DFT results

MN15-L run on Al3P2As [I-4m2], +0.5% biaxial strain in the (001) plane finished: computed band gap = 1.87 eV
TPSS run on Sn2GeSi2 [No. 166] finished: computed band gap = 0.00 eV
HSE run on rock-salt GaTe [No. 225], +2.25% equibiaxial strain in (001), other strain components zero finished: computed band gap = 0.00 eV [experimental value: unstrained GaTe (monoclinic layered, C2/m): band gap 1.66 eV (photoluminescence)]
HSE run on LiCdInSe3 [No. 8], ε_biax = +1.2% in the (001) plane finished: computed band gap = 2.01 eV
HSE run on CdZnSSe [No. 25], ε_biax = +2.4% in the (001) plane finished: computed band gap = 2.03 eV [experimental value: Cd0.5Zn0.5S0.5Se0.5 (wurtzite, P63mc): band gap 2.43 eV (film, 300 K, optical transmission)]
B3PW91 run on SrCO3 [No. 44] finished: computed band gap = 6.67 eV
r²SCAN+D3(BJ) run on SiC [Cmmm], +0.8% biaxial strain in the (001) plane finished: computed band gap = 0.00 eV [experimental value: unstrained SiC (α, P63mc): band gap 3.03 eV]
GGA-PBEsol run on zinc-blende ZnSe, +1% [110] uniaxial strain finished: computed band gap = 1.19 eV [experimental value: unstrained ZnSe (F-43m): band gap 2.69 eV (bulk, UV-Vis absorption)]
SCAN0 run on Hg4SSeTe2 [No. 111] (remark: doubtful: the run may have ended in a false, metastable or unconverged electronic or spin state) finished: computed band gap = 0.46 eV
GGA-PBEsol run on Sr2RuGa [No. 160], ε_biax = +0.75% in the (0001) plane finished: computed band gap = 0.00 eV
HSE run on wurtzite GaN, ε_biax = +2% in the (10-10) plane finished: computed band gap = 2.88 eV [experimental value: unstrained GaN (2H, P63mc): band gap 3.39 eV (direct)]
DFT-LDA run on TaNb2Se6H3 [Cm] finished: computed band gap = 1.15 eV
HSE run on Co2ZrGe2 [I4/mmm], -0.8% biaxial strain in the (110) plane finished: computed band gap = 0.00 eV
r²SCAN run on Nb10ReNi [No. 139] finished: computed band gap = 0.00 eV
HSE12s run on Ti3S2Se4 [No. 164] finished: computed band gap = 0.00 eV
r²SCAN+SOC run on PbSi4GeC4 [Cm] finished: computed band gap = 0.00 eV